Simulation summary

According to r2SCANh, Sr3P2 (space group P-3m1) has a formation energy of -1.3 eV/atom. Experiment gives Sr3P2 (phase not stated) a formation enthalpy of -152 kcal/mol (298 K).

According to r2SCAN+rVV10, half-Heusler CaLiP (space group F-43m) has a formation energy of -1.1 eV/atom.

According to r²SCAN, NaLaW2O8 (space group I-4) has a magnetization M of 0.0 μB per atom.

According to GGA-PBE, Tl3BS3 (space group P21/m) has a formation energy of -0.4 eV/atom.

At the r²SCAN level, BaThI6 (space group Pmma) shows a magnetization M of 0.0 μB per atom.

At the G0W0 from HSE06 level, Sc2CF2 (space group R-3m) (start: HSE06) shows a minimum direct G0W0 band gap (HSE06 starting point) of 2.84 eV and a G0W0 offset of the lowest direct gap above the band gap (HSE06 starting point) of 0.48 eV.

According to r2SCAN+rVV10, PtLi2F6 (space group P-31m) has a computed E_gap of 3.2 eV.

At the r2SCAN+rVV10 level, Co3TlTeO8 (space group R-3m) shows an incompressibility of 68 GPa.

At the r2SCAN+rVV10 level, K2Mn2CrS4 (space group Ibam) shows a magnetization M of 0.0 μB per atom.

According to r²SCAN, BeF2 (space group I-4m2) has a high-frequency dielectric constant of 1.44, a lowest zone-center optical phonon frequency of 5 cm⁻¹ and a top of the phonon spectrum at Γ with the LO–TO correction applied of 950 cm⁻¹.

At the r²SCAN level, Ni2Pa3S2 (space group R-3m) shows a volume per atom of 19 A^3/atom.

According to r²SCAN, TlDy (space group Pm-3m) (remark: 4f moments left out) has a magnetization M of 0.0 μB per atom.

According to r²SCAN, Al2ScN3 (space group Cmc21) has a mass density of 3.39 g/cm³, an energy above the lowest-energy combination of other phases of 119 meV per atom and an energy of cohesion of 5.96 eV/atom.

According to r2SCAN+rVV10, BaMgI4 (space group I-4) has a volume per atom of 42 A^3/atom.

At the r²SCAN level, Co2OsSi (space group F-43m) shows a formation energy of -0.1 eV/atom.

According to r²SCAN, ScIrSi2 (space group Pnma) has a formation energy of -0.9 eV/atom.

According to r²SCAN, RhPdCd2 (space group Fm-3m) has a magnetization M of 0.0 μB per atom.

According to r2SCAN+rVV10, PtGdSb (space group F-43m) has a largest atom-resolved magnetic moment of 7.04 μ_B, a magnetization of 0.00 T and a ferromagnetic stabilization energy relative to the lowest competing magnetic order of -6 meV per magnetic atom.

At the r2SCAN+U level, NiZnLiF6 (space group P42nm) shows a formation energy of -2.4 eV/atom.

According to r²SCAN, Gd4GeO4 (space group I4/m) has a computed E_gap of 0.1 eV.

At the r2SCAN+U level, PdNiAg2F6 (space group R-3) shows a mass density of 6.31 g/cm³.

At the GGA-PBE level, OsMo6As (space group Pm-3) shows a volume per atom of 15 A^3/atom.

According to r²SCAN, NbCuS2 (space group P63mc) has a computed E_gap of 0.3 eV.

At the GGA-PBE level, WLu2O6 (space group P42/mnm) shows a volume per atom of 13 A^3/atom. Experimentally, WLu2O6 (P2/c) has a volume of 11.96 Å³/atom (300 K, diffraction).